Task: estimate the PBEsol result for ordered TiSi₀.₅Ge₀.₅ (Pmmm) (-0.8% uniaxial strain parallel to [100]).
Answer: lattice constant a 3.597 Å, lattice constant b 3.780 Å, lattice constant c 4.365 Å, density 5.496 g/cm³, mean distance to the nearest neighbour 2.609 Å and shortest distance from Ti to its first shell of neighbours 2.609 Å

Task: estimate the PBE+D3(BJ) result for HfSnS4 (P-3m1) (-0.8% biaxial strain in the (0001) plane).
Answer: lattice constant a 3.602 Å, lattice constant c 11.62 Å, density 5.407 g/cm³, mean distance to the nearest neighbour 2.551 Å, shortest distance from Hf to its first shell of neighbours 2.537 Å and longest distance from Hf to its first shell of neighbours 2.537 Å

Q: What does PBE give for Ir6Pt (R-3m) (+1% uniaxial strain along [0001])?
A: The lattice constant a is 2.739 Å, the lattice constant c is 47.56 Å, the density is 21.74 g/cm³, the mean distance to the nearest neighbour is 2.728 Å, the shortest distance from Pt to its first shell of neighbours is 2.739 Å and the longest distance from Pt to its first shell of neighbours is 2.823 Å.

Q: What does PBE give for RuCoNiSi6 (P3m1) (+0.75% biaxial strain in the (0001) plane)?
A: The lattice constant a is 3.867 Å, the lattice constant c is 9.635 Å, the density is 5.153 g/cm³, the mean distance to the nearest neighbour is 2.340 Å, the shortest distance from Ru to its first shell of neighbours is 2.408 Å and the longest distance from Ru to its first shell of neighbours is 2.517 Å.

Q: What does PBE+U give for Na₃Li₂NiO₄ (Pmn2₁)?
A: The lattice constant a is 7.737 Å, the lattice constant b is 6.067 Å and the lattice constant c is 5.229 Å.

Task: estimate the r2SCAN result for CaIrS₂O (Cmcm) (at 7.5 GPa).
Answer: lattice constant a 3.564 Å, lattice constant b 10.82 Å, lattice constant c 7.888 Å, density 6.823 g/cm³, mean distance to the nearest neighbour 2.239 Å and shortest distance from Ir to its first shell of neighbours 2.143 Å

Q: What does PBEsol give for TiWRh₂ (P4/mmm) (+1.6% biaxial strain parallel to (001))?
A: The lattice constant a is 2.827 Å, the lattice constant c is 7.345 Å, the density is 12.38 g/cm³, the mean distance to the nearest neighbour is 2.709 Å, the shortest distance from Ti to its first shell of neighbours is 2.704 Å and the longest distance from Ti to its first shell of neighbours is 2.827 Å.

Q: What does PBE give for GaN (+0.5% uniaxial strain parallel to [112̄0])?
A: The lattice constant a is 3.219 Å, the lattice constant c is 5.240 Å, the density is 5.893 g/cm³, the mean distance to the nearest neighbour is 1.968 Å, the shortest distance from Ga to its first shell of neighbours is 1.968 Å and the longest distance from Ga to its first shell of neighbours is 1.976 Å.
In the lab, unstrained GaN (P63mc) shows a density of 6.15 g/cm³ (298 K). In the lab, unstrained GaN (wurtzite, P63mc) shows a = 3.189, c = 5.185 Å (298 K).

Task: estimate the r2SCAN result for SrZn2Ge2 (I4/mmm) (+2% biaxial strain in the (001) plane).
Answer: lattice constant a 4.474 Å, lattice constant c 10.38 Å, density 5.813 g/cm³, mean distance to the nearest neighbour 2.733 Å, shortest distance from Sr to its first shell of neighbours 3.406 Å and longest distance from Sr to its first shell of neighbours 3.426 Å
As measured, unstrained SrZn2Ge2 (I4/mmm) has a = 4.391, c = 10.632 Å (powder XRD).

Q: What does PBEsol give for NbZrN₂ (P3m1)?
A: The lattice constant a is 3.307 Å, the lattice constant c is 5.869 Å, the density is 6.337 g/cm³, the mean distance to the nearest neighbour is 2.034 Å, the shortest distance from N to its first shell of neighbours is 1.987 Å and the longest distance from N to its first shell of neighbours is 2.128 Å.

Task: estimate the r2SCAN result for AlAs.
Answer: lattice constant a 5.676 Å, density 3.701 g/cm³ and mean distance to the nearest neighbour 2.458 Å
Measurements on AlAs (F-43m) find a = 5.661 Å (cubic, 300 K) and a density of 3.7 g/cm³.

Q: What does PBE give for Fe2Co3Au3 (Pmmm)?
A: The lattice constant a is 3.808 Å, the lattice constant b is 3.833 Å, the lattice constant c is 7.622 Å, the density is 13.12 g/cm³, the mean distance to the nearest neighbour is 2.625 Å and the shortest distance from Fe to its first shell of neighbours is 2.583 Å.

Task: estimate the PBE result for CuS (P42/mmc) (at 10 GPa).
Answer: lattice constant a 3.309 Å, lattice constant c 5.998 Å, density 4.835 g/cm³, mean distance to the nearest neighbour 2.233 Å, shortest distance from Cu to its first shell of neighbours 2.233 Å and longest distance from Cu to its first shell of neighbours 2.233 Å
As measured, CuS (P63/mmc) at ambient pressure has a density of 4.68 g/cm³.

Task: estimate the rev-vdW-DF2 result for GeSb₂Te₄ (R3m).
Answer: lattice constant a 4.282 Å, lattice constant c 41.23 Å, density 6.289 g/cm³, mean distance to the nearest neighbour 2.993 Å, shortest distance from Te to its first shell of neighbours 2.853 Å and longest distance from Te to its first shell of neighbours 3.252 Å
In experiments on GeSb2Te4 (stable, layered, R-3m), the density is 6.467 g/cm³ (calculated from lattice parameters).

Q: What does PBE give for RuNbO₄ (Cmmm) (+0.8% uniaxial strain parallel to [100])?
A: The lattice constant a is 6.751 Å, the lattice constant b is 6.744 Å, the lattice constant c is 3.034 Å, the density is 6.202 g/cm³, the mean distance to the nearest neighbour is 2.020 Å and the shortest distance from O to its first shell of neighbours is 2.016 Å.

Task: estimate the PBEsol result for Si₂CGe (P3m1).
Answer: lattice constant a 3.440 Å, lattice constant c 23.68 Å, density 3.853 g/cm³ and mean distance to the nearest neighbour 2.051 Å

Q: What does PBEsol give for BaZnO2 (P3121)?
A: The lattice constant a is 5.864 Å, the lattice constant c is 6.699 Å, the density is 5.861 g/cm³ and the mean distance to the nearest neighbour is 2.100 Å.
Measurements on it find a = 5.927 Å (hexagonal, distorted low-quartz type).

Q: What does PBEsol give for Cs₂PtC₂ (P3̄m1)?
A: The lattice constant a is 5.598 Å, the lattice constant c is 5.198 Å, the density is 5.708 g/cm³ and the mean distance to the nearest neighbour is 2.214 Å.
As measured, it has a = 5.63, c = 5.229 Å (diffraction).

Q: What does PBEsol give for IrCo₃Si₄ (R3)?
A: The lattice constant a is 6.333 Å, the lattice constant c is 7.787 Å, the density is 8.864 g/cm³ and the mean distance to the nearest neighbour is 2.324 Å.

Task: estimate the PBEsol result for a two-dimensional structure of ordered Mg₀.₅Cd₀.₅Cl₂.
Answer: lattice constant a 3.702 Å, lattice constant b 6.443 Å, mean distance to the nearest neighbour 2.529 Å, height between the outermost atoms 2.850 Å, shortest distance from Cl to its first shell of neighbours 2.508 Å and longest distance from Cl to its first shell of neighbours 2.622 Å

Task: estimate the PBEsol result for Pd₃Ni₃GeSi₂ (Pm) (+3% uniaxial strain parallel to [100]).
Answer: lattice constant a 6.396 Å, lattice constant b 3.300 Å, lattice constant c 6.309 Å, density 9.001 g/cm³, mean distance to the nearest neighbour 2.349 Å and shortest distance from Ni to its first shell of neighbours 2.277 Å

Task: estimate the PBE result for ordered CuGa₀.₅Al₀.₅Te₂ (I4̄).
Answer: lattice constant a 6.093 Å, lattice constant c 12.13 Å, density 5.414 g/cm³ and mean distance to the nearest neighbour 2.616 Å

Task: estimate the PBE result for baddeleyite (ZrO₂) (+1.5% biaxial strain parallel to (001)).
Answer: lattice constant a 5.254 Å, lattice constant b 5.306 Å, lattice constant c 5.305 Å, density 5.626 g/cm³, mean distance to the nearest neighbour 2.112 Å and shortest distance from O to its first shell of neighbours 2.079 Å
Experiment gives ZrO2 (P21/c) a = 5.151, b = 5.212, c = 5.317 Å (high-resolution neutron powder diffraction, on the paper's own axes). Experiment gives unstrained ZrO2 (baddeleyite, P21/c) a density of 5.69 g/cm³ (specific gravity of pigment).

Q: What does PBEsol give for ordered Mg₀.₂₅Zn₀.₇₅O (R3m)?
A: The lattice constant a is 3.229 Å, the lattice constant c is 31.49 Å, the density is 4.982 g/cm³, the mean distance to the nearest neighbour is 1.971 Å, the shortest distance from Mg to its first shell of neighbours is 1.964 Å and the longest distance from Mg to its first shell of neighbours is 1.977 Å.